Calculated properties

| Crystal | Symmetry | System | Theory | Remark | Result | experiment |
|---|---|---|---|---|---|---|
| L12 FePd3 | - | +0.8% biaxial strain in the (110) plane | DFT (PBE) | - | average volume per atom 15 Å^3/atom | - |
| AlGaO3 | #155 | - | PBE0@PBE | - | calculated bandgap 6.2 eV | AlGaO3 (alloy, R-3c): band gap 6.45 eV (film, XPS energy-loss onset) |
| Pb2CuTeO6 | I4/m | +2% biaxial strain in the (001) plane, other dimensions held | HSE06 hybrid DFT | - | calculated bandgap 2.7 eV | - |
| CeGeO4 | I41/a | - | HSE03 | - | calculated direct gap Eg,dir 3.076 eV | - |
| Ti2Se3Te | P3m1 | - | rev-vdW-DF2 | - | electronic density of states near the Fermi level (within about 0.2 eV) 0.509 states/eV per atom | - |
| MnCoNi2 | #47 | on the lattice of MnCoPt2 | DFT (PBE) | - | electronic density of states near the Fermi level (within about 0.4 eV) 1.423 states/eV per atom; largest atomic spin magnetic moment 3.724 μ_B | - |
| TaSbO5 | #65 | - | r2SCAN meta-GGA | - | electron effective mass m* 0.38 m_e | - |
| vaterite calcium carbonate (Ama2 model) | - | at 10 GPa | DFT (PBE) | - | calculated direct gap Eg,dir 4.957 eV | - |
| ordered Ge0.5Si0.5O2 | #65 | +2% biaxial strain in the (001) plane, other dimensions held | mBJ | - | electron effective mass m* 0.38 m_e | - |
| LuYAg6 | #166 | - | rVV10 | - | electronic density of states near the Fermi level (within about 0.2 eV) 0.551 states/eV per atom | - |
| Al4TeSe2S | P3m1 | on the lattice of Ga4TeSe2S | PBE+D3(BJ) | - | calculated bandgap 0.7 eV | - |
| ordered CdS0.2Te0.8 | #160 | -0.8% uniaxial strain along [11-20] | DFT (PBEsol) | - | average transverse strain 0.272 % | - |
| MgScGaSnN4 | #6 | - | DFT (PBE) | doubtful: it includes the strain energy of another functional's geometry | enthalpy of formation -0.6 eV atom⁻¹ | - |
| MnPtNi6 | #123 | - | DFT (PBE) | - | magnetization M 0.9 Bohr magnetons per atom | - |
| Gd2Co2AlAs | #99 | - | DFT (PBE) | - | mass per unit volume 7.828 g/cc; average nearest-neighbour interatomic distance 2.599 Å; unit cell dimension a 4.091 Å; length of lattice vector c 6.772 Å; average distance from the Gd site to its first coordination shell 3.034 Å | - |
| MgCd2HgTe4 | #6 | - | HSE06@PBE | - | calculated direct gap Eg,dir 1.431 eV | - |
| In4Al2P3Sb3 | P3m1 | - | DFT (PBEsol) | - | enthalpy of formation -0.1 eV atom⁻¹ | - |
| CuAu-I-type GaSb0.5As0.5 | - | - | DFT (PBE) | - | isotropic shear modulus μ (Hill approximation) 32.60 GPa; Young's modulus (Voigt–Reuss–Hill average) 81.08 GPa; C11 100.6 GPa; C12 20.37 GPa; C13 36.96 GPa; C33 84.20 GPa | - |
| 1T'-TaTe2 | C2/m | +2% uniaxial strain along [100] | PBE+D3(BJ) | - | electronic density of states near the Fermi level (within about 0.2 eV) 0.352 states/eV per atom; E(ε) − E(0) 1.631 meV/atom; applied uniaxial stress (σ > 0 for tension) 1.041 GPa | - |
| cobalt monoboride | #62 | at 10 GPa | r2SCAN meta-GGA | - | melting temperature 2116 K | CoB (Pnma) at ambient pressure: melting point 1733 K |
| TlAlBi2 | #123 | - | DFT (PBEsol) | - | mass per unit volume 9.792 g/cc; average nearest-neighbour interatomic distance 3.339 Å; unit cell dimension a 4.721 Å; length of lattice vector c 4.940 Å; mean bond length between the Al site and its 12 nearest neighbours 3.391 Å | - |
| lanthanum tantalate | #115 | - | DFT-LDA | - | calculated direct gap Eg,dir 2.388 eV | - |
| Cu2NiAg | #216 | - | PET-OMat-S (machine-learned potential) | - | average volume per atom 13 Å^3/atom | - |
| WMo3S5Se3 | #6 | +4.5% shear strain between [010] and [001] | PET-OMat-S+D3(BJ) (machine-learned potential) | - | E(ε) − E(0) 1.704 meV/atom; shearing stress 0.605 GPa | - |
| cubic lead titanate | - | - | DFT (PBE) | - | average volume per atom 13 Å^3/atom | PbTiO3 (P4mm): volume 12.67 Å³/atom (158 K, diffraction) |
| ordered Rb0.5Li0.5F | #15 | +1.6% uniaxial strain along [100] | MACE-MPA-0 (machine-learned potential) | - | E(ε) − E(0) 0.594 meV/atom; applied uniaxial stress (σ > 0 for tension) 0.698 GPa | - |
| Mo3C2 | #62 | - | DFT-LDA | doubtful: it includes the strain energy of another functional's geometry | enthalpy of formation -0.1 eV atom⁻¹ | Mo3C2 (phase not stated): formation enthalpy -64 kJ/mol |
| Bi2RuFeO6 | #25 | +1% biaxial strain in the (100) plane | DFT-LDA | doubtful | electronic density of states near the Fermi level (within about 0.2 eV) 0.455 states/eV per atom; spin polarization near the Fermi level -48.94 %; largest atomic spin magnetic moment 3.507 μ_B | - |
| NiAs-type scandium monotelluride | #194 | started as NiAs type | r2SCAN meta-GGA | doubtful: it includes the strain energy of another functional's geometry | enthalpy of formation -1.3 eV atom⁻¹ | - |
| La2Ru3Fe3Si4 | #10 | -1% uniaxial strain along [010] | DFT (PBE) | doubtful | E(ε) − E(0) 0.594 meV/atom | - |
| TaWS4 | - | two-dimensional (2D) nanosheet | RPBE | - | electronic density of states near the Fermi level (within about 0.2 eV) 0.407 states/eV per atom | - |
| SnSi3O8 | Fmm2 | at 4 GPa | r2SCAN0 | - | calculated bandgap 6.4 eV | - |